monoclinic silver orthovanadate / HSE06+D3 / a-axis length 10.078 Å / b-axis lattice constant 4.965 Å / c-axis lattice parameter 10.144 Å / unit-cell angle β 115.79 degrees [experiment: a = 10.176, b = 4.978, c = 10.214 Å (single crystal, 100 K, single-crystal X-ray diffraction, on the paper's own axes)]
NaB₃O₅ (sodium triborate) (space group #14) / r2SCAN+rVV10 / a-axis length 8.770 Å / b-axis lattice constant 11.083 Å / c-axis lattice parameter 12.025 Å / unit-cell angle β 89.79 degrees
magnesite (MgCO3) (space group R-3c) / PBE+D3 / a-axis length 4.662 Å / c-axis lattice parameter 15.022 Å [experiment: a = 4.633, c = 15.016 Å (magnesite, synthetic)]
InAs (indium arsenide) / MS2 / a-axis length 6.095 Å [experiment: a = 6.06 Å (unstrained)]